Calculated properties

According to HSE, Cl1 Cu7 Li1 Mo3 O20 (Pm, #6) has a ΔHf of -1.11 eV per atom.
According to r²SCAN, Al3 Cu26 Pt1 Sc6(102) surface (P4̄m2, #115) has a γ_surf of 1.74 J m-2.
At the r²SCAN level, Ge2 N4 Si1(145̄0) surface (R3̄, #148) shows a γ_surf of 2.19 J m-2.
According to r²SCAN, Ba1 Ca1 O4 Si1 (P3, #143) has a shear modulus G of 43 GPa and a tensile modulus of 111 GPa.
At the r²SCAN level, Ru1 Te1 Th1 (F4̄3m, #216) shows a K0 of 122 GPa.
According to r²SCAN, Be1 N6 Re3 (Cmc2₁, #36) has a volume per atom of 10.4 A^3/atom.
According to GGA-PBEsol, Al7 As1 Ba2 Zr2 (P3̄m1, #164) has a shear modulus G of 27 GPa and a tensile modulus of 65 GPa.
At the r2SCAN+rVV10 level, Ag2 Al3 Zn11 (P6̄m2, #187) shows a theoretical density of 7.15 g/cm3, a cohesive energy per atom of 2.23 eV per atom and a N(EF) of 0.286 per eV per atom.
At the HSE level, Ge1 O2 (Fddd, #70) shows a computed band-gap energy of 5.32 eV. Experiment gives Ge1 O2 (rutile, P42/mnm) a band gap of 4.6 eV.
According to r²SCAN, Ra1 Se4 Tm2 (Pnma, #62) has a volume per atom of 28.9 A^3/atom.
According to r²SCAN, Al2 La1 O7 Sr2 (I4/mmm, #139) has a theoretical density of 5.54 g/cm3, an energy relative to competing phases of 33 meV per atom, a cohesive energy per atom of 6.09 eV per atom and a N(EF) of 0.45 per eV per atom.
At the r²SCAN level, Al1 Co4 Ni5(001) surface (Cmmm, #65) shows a γ_surf of 2.49 J m-2.
According to r2SCAN+U, Ca2 Mg1 O6 W1 (R3, #146) has a ΔHf of -2.98 eV per atom.
According to r2SCAN+rVV10, interstitial Ag in CdIn10GeTe13Se5 (P1) has a relaxation volume of one Ag interstitial of 25.7 Å³ and a change in total magnetization of the cell upon insertion of one Ag atom of 0.00 Bohr magnetons.
According to r²SCAN, ordered Mg₀.₂₅Zn₀.₇₅O(331) surface (P4̄3m, #215) (remark: may be polar) has a γ_surf of 1.58 J m-2.
According to GGA-PBEsol, O6 Pb1 V2 (C2/m, #12) has a volume per atom of 14.7 A^3/atom.
At the HSE level, Mg1 N2 Ti1 (Fd3̄m, #227) shows a computed min. direct gap of 1.00 eV, a theoretical density of 4.30 g/cm3 and an energy relative to competing phases of -120 meV per atom.
At the r²SCAN level, Zr11Ge5O32 (P-4) shows a theoretical density of 5.97 g/cm3, an energy relative to competing phases of 16 meV per atom and a cohesive energy per atom of 6.74 eV per atom.
According to HSE, HfGe2Si (I-42d) has a computed band-gap energy of 0.00 eV.
According to r²SCAN, Ac3 B1 C2 N1 (P2/m, #10) has a K0 of 94 GPa.
According to HSE, rhombohedral Ba₂BiTaO₆ has a computed band-gap energy of 3.61 eV. When Ba2BiTaO6 (R-3) is measured, the band gap is 3.2 eV (film, 40 nm, optical absorption).
According to r²SCAN, double perovskite LiLa₂NbO₆(112̄) surface has a γ_surf of 1.02 J m-2.
According to HSE, Al2 O9 Sc4 (P3̄c1, #165) has a computed band-gap energy of 6.20 eV.
At the PBEsol ΔSCF, scaled to measurement level, BaSrLuSi2O2S4F3 (P-4m2) shows a predicted lowest Ce³⁺ 4f → 5d excitation energy of 2.71 eV.
At the r²SCAN level, the (100) surface of Sr2HfSiO6 (Fm-3m) shows a γ_surf of 1.33 J m-2.
According to r²SCAN, the (010) surface of TaNi2Ru (Cmcm) has a WF of 5.02 eV.
At the HSE level, GdGaAl34N36 (P3m1) shows a computed band-gap energy of 5.05 eV.
According to r²SCAN, Fe1 H12 Si16 (P1̄, #2) has a magnetic moment of 0.00 μ_B/atom.
According to HSE, Cs1 Sb3 Th2 (P3̄m1, #164) has a computed band-gap energy of 0.60 eV.
At the DFT-LDA level, Zn24S23 (Pm) shows a volume per atom of 18.5 A^3/atom.
According to r2SCAN+D4, α-V₂O₅ (Pmmn, #59) has a volume per atom of 12.5 A^3/atom. In experiments on V2O5 (Pmmn), the volume is 12.91 Å³/atom (diffraction).
At the r2SCAN+D4 level, Bi1 O2 S1 Sb1 (Pnma, #62) shows a K0 of 27 GPa.